- TiTe2 [Fd-3m]: LDA mean atomic volume 25.3 Å³ per atom; vs measured: TiTe2 (P-3m1): volume = 26.76 Å³/atom (diffraction)
- ordered In0.75Al0.25As [No. 156], +1.5% biaxial strain in the (0001) plane: PET-OMAD-S (machine-learned potential) mean atomic volume 27.4 Å³ per atom
- RbCdLaF6 [No. 149]: PBEsol mean atomic volume 21.1 Å³ per atom
- LaPdSi [No. 187], +1.2% uniaxial strain along [1-100]: HSE06 mean atomic volume 22.5 Å³ per atom
- Ge7S5Se2 [R-3m]: PBEsol mean atomic volume 19.7 Å³ per atom
- BaAgGe3 [Fmm2]: PBEsol mean atomic volume 22.2 Å³ per atom
- GeO [Fm-3m]: PBEsol mean atomic volume 13.0 Å³ per atom
- Ta2NbN3 [Amm2]: PBEsol mean atomic volume 10.6 Å³ per atom
- Ga3AlPAs3 [No. 25], +1.5% uniaxial strain along [010]: GFN1-xTB (tight binding) mean atomic volume 23.3 Å³ per atom
- ordered AlW0.5Mo0.5 [No. 225]: OFR2 mean atomic volume 14.9 Å³ per atom
- dilithium oxide [No. 62]: r2SCAN mean atomic volume 7.6 Å³ per atom; vs measured: Li2O (Fm-3m): volume = 8.26 Å³/atom (diffraction)
- TaNbAs2P2 [No. 1]: SevenNet-0 (machine-learned potential) mean atomic volume 17.5 Å³ per atom
- Rh3CuAl2 [P4/mmm]: HSE06 mean atomic volume 13.0 Å³ per atom
- Sr3Al2As3P [No. 5], +2.4% uniaxial strain along [100]: HSE06 mean atomic volume 26.8 Å³ per atom
- baddeleyite-type TiO2 [P21/c]: r2SCAN mean atomic volume 9.7 Å³ per atom; vs measured: volume = 8.68 Å³/atom (diffraction)
- HfNbSiN [No. 160]: GAM (remark: doubtful: it relaxed to a cell whose proportions differ from the given one's by over 8%) mean atomic volume 13.8 Å³ per atom
- Au4O3 [No. 141]: HSE06 mean atomic volume 16.5 Å³ per atom
- SnPtTe4 [No. 74]: r2SCAN mean atomic volume 31.9 Å³ per atom
- AlNiCu [No. 99]: BEEF-vdW mean atomic volume 12.5 Å³ per atom
- Cr3WCu4Al4 [I4mm]: HSE06 mean atomic volume 12.9 Å³ per atom
- Y4AgAu3Te2 [No. 44]: HSE06 mean atomic volume 26.8 Å³ per atom
- Ge5Si2C [Cmm2]: PET-OMat-S (machine-learned potential) mean atomic volume 19.4 Å³ per atom
- Ga2AlNAs2 [No. 119]: PET-OMat-S (machine-learned potential) mean atomic volume 19.1 Å³ per atom
- CdSnSeO6 [No. 149]: B1WC mean atomic volume 12.0 Å³ per atom
- VWIrPt [Pmmm]: HSE06 mean atomic volume 14.3 Å³ per atom
- Ta6Cu3Ag [No. 38]: HSE06 mean atomic volume 16.2 Å³ per atom
- BeZnTe2 [R3m], +4.5% biaxial strain in the (0001) plane: r2SCAN mean atomic volume 27.4 Å³ per atom
- VInF3 [Pm-3m]: AM05 mean atomic volume 14.4 Å³ per atom
- Hg3Te2Cl2 [No. 199]: r2SCAN mean atomic volume 30.2 Å³ per atom; vs measured: volume = 29.01 Å³/atom (diffraction)
- PdSn [No. 194]: PET-MAD-S 1.6 (machine-learned potential) mean atomic volume 20.2 Å³ per atom; vs measured: PdSn (Pnma): volume = 18.74 Å³/atom (diffraction)
- ordered Ba0.8Sr0.2Te [No. 166]: MS-PBEl mean atomic volume 43.7 Å³ per atom
- Cu4In3GaO8 [No. 164]: r2SCAN mean atomic volume 13.0 Å³ per atom